Calculated properties

formula	symmetry	case	method	remark	result	measured
Zr2FePt3	R-3m, rhombohedral	strained +5.4% in shear between [0001] and [1-100]	PBEsol	-	mean distance to the nearest neighbour 2.657 Å; shortest distance from Zr to its first shell of neighbours 2.913 Å; longest distance from Zr to its first shell of neighbours 3.197 Å	-
Sr2HfMnO6	I4/m, tetragonal	-	r²SCAN	-	largest spin moment on one atom 2.771 μB	-
Te-I	-	-	PBE+D3(BJ)	without LO-TO splitting	highest zone-center phonon 127 cm⁻¹	highest zone-centre phonon = 142 cm⁻¹ (crystalline tellurium, Raman scattering)
LiMgHBr2	P2/m, monoclinic	-	MACE-MPA-0 (machine-learned potential)	-	lowest optical phonon at the zone centre (negative if imaginary) -83.69 cm⁻¹	-
Fe5Co3	Cmmm, orthorhombic	-	PBE	-	lattice constant a 5.673 Å; lattice constant b 8.026 Å; lattice constant c 4.035 Å; density 8.244 g/cm³; mean distance to the nearest neighbour 2.457 Å	-
Pb3SeTe2	I4/mmm, tetragonal	-	PET-OMAD-S (machine-learned potential)	-	formation energy -0.41 eV per atom	-
Nb2Mo2S5Se3	-	sheet, +3% biaxial strain in its plane	r²SCAN+rVV10	-	density of states within about 0.2 eV of the Fermi level 0.447 states/eV per atom	-
Cu3Se2	Cmm2, orthorhombic	(001) plane strained biaxially by -2.4%	r²SCAN	-	density of states within about 0.2 eV of the Fermi level 0.799 states/eV per atom; energy relative to the unstrained cell 4.651 meV/atom; mean in-plane stress, positive in tension -1.707 GPa	-